Computed values

formula	space group	measured	theory	remark	formation energy per atom [eV atom⁻¹]
Mg7S5Se2	I-4m2	-	SCAN	doubtful: it includes the strain energy of another functional's geometry	-1.60
N2 Ti1 V1	R$\bar{3}$m, No. 166	-	r2SCAN	-	-1.59
Mo2 O12 Te1 W1	Imm2, No. 44	-	PBEsol	-	-1.57
Cu1 Ga1 S1 Te1	R3m, No. 160	-	PET-MAD-S 1.6+D3(BJ) (machine-learned potential)	-	-0.47
H6 K1 Mg1 Y1	P3m1, No. 156	-	MACE-MPA-0 (machine-learned potential)	-	-0.31
Ag1 Ba2 Fe3 O6	Fmmm, No. 69	-	PBE+U	-	-1.82
Dy4Zr5Ni2As4	P4/mbm	-	PBE	-	-0.81
Ge5 Si3	R3m, No. 160	-	PET-OMat-S (machine-learned potential)	-	0.02
Al2 Ni6 Tb3	Im$\bar{3}$m, No. 229	-	PBE	-	-0.55
Al1 Ga1 N3 Y1	Cm, No. 8	-	AM05	doubtful: it includes the strain energy of another functional's geometry	-1.10
Pt5ZnAs	P4/mmm	-	PBE	-	-0.30
Na1 S3 Ta1	R3c, No. 161	-	PBEsol	-	-0.96
Pb2 S1 Te1	P4/mmm, No. 123	-	SCAN	-	-0.43
Au2 Bi4 Nd1 Y1	P4mm, No. 99	-	PBEsol	-	-0.60
Ge1 Pd3 Pt3 Si2	P$\bar{6}$, No. 174	-	WC	doubtful: it includes the strain energy of another functional's geometry	-0.66
Ge1 O8 Si1 Zr2	Pm, No. 6	-	PBEsol	-	-2.78
O3 Sc1 Y1	R32, No. 155	-	PBEsol	-	-3.59
TiMnO4	Cmmm	-	PBE	-	-2.34
Mo2 Nb1 Si8 W1	I$\bar{4}$m2, No. 119	-	PBE	-	-0.44
Tl3PBr6	Fm-3m	-	PBE	-	-0.65
Hg6 Se5 Te1	P3m1, No. 156	-	SevenNet-0 (machine-learned potential)	-	-0.20
S5 Ta2	C2/m, No. 12	-	AM05	doubtful: it includes the strain energy of another functional's geometry	-0.57
SnReS2Se2	P3m1	-	PW91	doubtful: it includes the strain energy of another functional's geometry	-0.05
Fe2CoPdNi4	Pmmm	-	PBEsol	-	-0.04
Cd1 O6 V2	Fm$\bar{3}$m, No. 225	-	PBEsol	doubtful: it includes the strain energy of another functional's geometry	-1.90
B2 TiRu	Pm$\bar{3}$m, No. 221	formation enthalpy = -0.7981 eV/atom (calorimetry)	r2SCAN	-	-0.85
Cd1 O2 Sn1	I4mm, No. 107	-	PBE+D3(BJ)	-	-1.21
Ga2AlBP4	Pm	-	PET-OMat-S+D3(BJ) (machine-learned potential)	-	-0.30
Cd2In3GaO8	R-3m	-	PBEsol+D3(BJ)	doubtful: it includes the strain energy of another functional's geometry	-1.59
PbSrHf2O6	P4mm	-	r2SCAN	-	-3.18
C2 Sn2 Sr3 Zr3	P$\bar{4}$m2, No. 115	-	TPSS	doubtful: it includes the strain energy of another functional's geometry	-0.25
N1 Ti3 Tl1	Pm$\bar{3}$m, No. 221	-	PET-OMat-S (machine-learned potential)	-	-0.79